Simulation summary

Calculations on RbLaSnBr6 (space group P312) (+2% (11-20) biaxial strain) with sX-LDA yield a calculated energy band gap of 3.97 eV. Calculations on HfZrPt2Se4Te4 (space group C2/m) with vdW-DF2 yield a DOS near EF (about ±0.4 eV) of 0.293 states/eV per atom. Calculations on ReRh2 (space group Immm) with MACE-MPA-0 (machine-learned potential) yield a minimum optical phonon frequency ω_min at the Γ point (imaginary modes negative) of 112.6 cm-1. Calculations on Li3TaTe4 (space group P-43m) with DFT-PBEsol yield an ε(0) of 5.2. Experiment gives unstrained NiTiO3 (R-3) a highest zone-centre phonon of 705 cm⁻¹ (powder, Raman spectroscopy). Calculations on ilmenite NiTiO3 (ε_[0001] = -0.5%, uniaxial) with B3LYP (remark: not the ground state; without LO-TO splitting) yield a highest-frequency Γ mode without LO–TO splitting of 709 cm-1. With r2SCAN+rVV10, we obtain for BeTe (space group Fm-3m) a V/N of 19.2 A^3/atom. Calculations on YAgSSe (space group P21) with rMS-RPBEl yield a V/N of 23.6 A^3/atom. Calculations on Zr4CN3 (space group R-3m) (+1.5% [0001]/[1-100] shear strain) with PET-MAD-S 1.6 (machine-learned potential) yield a strain energy of 1.464 meV/atom and a shearing stress (τ) of 2.509 GPa. Calculations on NiAgAl2 (space group R3m) with PET-OMat-S (machine-learned potential) yield a V/N of 15.0 A^3/atom. With DFT (r2SCAN), we obtain for GaInNAs (space group Pmn21) (-2% (001) biaxial strain) (remark: without LO-TO splitting) a highest-frequency Γ mode without LO–TO splitting of 583 cm-1. Calculations on BaHOI (space group P63mc) with DFT-PBEsol yield a hole effective mass (harmonic mean over directions) of 1.065 m_e, a Voigt–Reuss–Hill shear modulus of 7.86 GPa, a VRH Young's modulus of 21.58 GPa, a stiffness matrix element C11 of 47.24 GPa and a stiffness matrix element C12 of 23.76 GPa. Calculations on TiGeTe (space group P4/nmm) with hybrid DFT (HSE06) yield a stiffness matrix element C44 of 73.75 GPa, a Poisson's ratio (Hill) of 0.208, an aggregate compressional wave velocity VP of 5.259 km/s, a vt (polycrystal) of 3.192 km/s and a Debye temperature (elastic) of 393.3 K. Measurements on unstrained K (bcc, Im-3m) find a band gap of 0 eV (a metal, no gap). Calculations on body-centered cubic K ((001)-plane biaxial strain: +2%, cell clamped out of plane) with AM05 yield a calculated energy band gap of 0.00 eV. Calculations on Al5N2P2Sb (space group R3m) (ε_[11-20] = +0.75%, uniaxial) with hybrid DFT (HSE06) yield a V/N of 17.3 A^3/atom. With DFT-PBEsol, we obtain for Ir6Zn3Zr2Al (space group Immm) a heat of formation of -0.62 eV/atom. Experimentally, BN (hexagonal, P63/mmc) has an exciton binding energy of 150 meV (approximate). Experimentally, BN (phase not stated) has a refractive index of 2.117 (at 589 nm, cation coordination 4, mean if anisotropic). With HSE06+BSE, we obtain for BN (space group Fmm2) a lowest direct exciton binding energy of 0.753 eV, a lowest optically allowed excitonic transition energy of 5.065 eV and a refractive index at 589 nm including excitonic effects of 2.193.